DFT results

## gallium(III) antimonide, at 8 GPa
GGA-PBEsol results
bulk modulus: 87 GPa
experiment: GaSb (4-coordinated, F-43m) at ambient pressure: bulk modulus 56.1 GPa

## CaCuP (#194)
PBE+D3(BJ) results
remark: doubtful
density of states within about 0.2 eV of the Fermi level: 0.101 states/eV per atom

## TiW$_2$ (#139)
GGA-PBEsol results
calculated band gap: 0.00 eV

## LiAlSi (#216), -1% biaxial strain in the (110) plane
DFT-LDA results
volume: 16.6 Å³ per atom
experiment: unstrained LiAlSi (F-43m): volume 17.38 Å³/atom (diffraction)

## beryllium (#194), at 4.5 GPa
r2SCAN+D4 results
density of states within about 0.2 eV of the Fermi level: 0.054 states/eV per atom

## body-centered cubic elemental rubidium, at 2 GPa
PET-OMAD-S (machine-learned potential) results
bulk modulus: 8 GPa
experiment: Rb (bcc, Im-3m) at ambient pressure: bulk modulus 2.5 GPa

## C15 SrRh$_2$
PET-OMat-S (machine-learned potential) results
energy of formation: -0.23 eV per atom

## SrLiP (#194)
PET-OMAD-S (machine-learned potential) results
volume: 21.5 Å³ per atom

## NbRuNiSi2 (I-4m2), on the lattice of ZrRuNiSi2
WC results
density of states within about 0.2 eV of the Fermi level: 0.569 states/eV per atom

## L10 titanium monoaluminide, at 8 GPa
GGA-PBEsol results
volume: 14.9 Å³ per atom

## Li2MgPb (Fm-3m)
WC results
calculated band gap: 0.00 eV

## Mo$_2$NbCN$_2$ (#107)
r²SCAN results
density: 8.326 g/cm³
mean distance to the nearest neighbour: 2.087 Å
lattice constant a: 3.025 Å
lattice constant c: 14.16 Å
mean distance from the Mo site to its 6 nearest neighbours: 2.274 Å

## rutile-type silicon(IV) oxide
GGA-PBEsol results
remark: without LO-TO splitting
top optical phonon: 926 cm⁻¹
experiment: highest zone-centre phonon 967 cm⁻¹ (rutile (stishovite), Raman scattering)

## delta-Al$_3$Ni$_2$, +1% uniaxial strain along [0001]
WC results
calculated band gap: 0.00 eV

## antifluorite dilithium telluride, -1.2% uniaxial strain along [111]
GGA-PBEsol results
mean electron mass: 0.34 electron masses

## Li$_2$PtGa (#216)
GGA-PBEsol results
bulk modulus: 93 GPa

## fcc lanthanum metal (#225)
PET-OMAD-S (machine-learned potential) results
volume: 33.8 Å³ per atom
experiment: volume 37.13 Å³/atom (diffraction)

## CaGaSiH (P3m1)
HSE results
calculated band gap: 0.62 eV

## wurtzite zinc monosulfide, +2.25% biaxial strain in the (0001) plane
GW (G0W0@PBE) results
calculated smallest direct gap: 3.325 eV
experiment: unstrained ZnS (2H, P63mc): band gap 3.91 eV (2 K, gap at Gamma)

## TiCd (#129), +3% biaxial strain in the (001) plane, other dimensions held
rev-vdW-DF2 results
remark: doubtful
energy relative to the unstrained cell: 18.96 meV/atom

## fluorite-type SrCl2 (Fm-3m), at 1 GPa
GGA-PBEsol results
Poisson's ratio (Hill average): 0.337
longitudinal speed of sound in a polycrystal: 4.417 km/s
transverse speed of sound in a polycrystal: 2.192 km/s
elastic Debye temperature: 244.5 K
experiment: SrCl2 (fluorite, Fm-3m) at ambient pressure: Poisson's ratio 0.328 (300 K, Hill average from single-crystal constants, resonance), longitudinal speed of sound 4.122 km/s, transverse speed of sound 2.168 km/s (single crystal, 300 K, isotropic Hill average from single-crystal elastic constants, ultrasonic pulse), Debye temperature 236.7 K (298 K, from elastic constants, from Hill average velocities, Brillouin scattering elastic constants)

## TiWIrCu (#99)
GGA-PBEsol results
volume: 14.3 Å³ per atom

## NaPCO (#160)
SevenNet-0 (machine-learned potential) results
remark: without LO-TO splitting
top optical phonon: 1851 cm⁻¹

## half-Heusler ZrCoSb (F-43m)
DFT-LDA results
volume: 17.8 Å³ per atom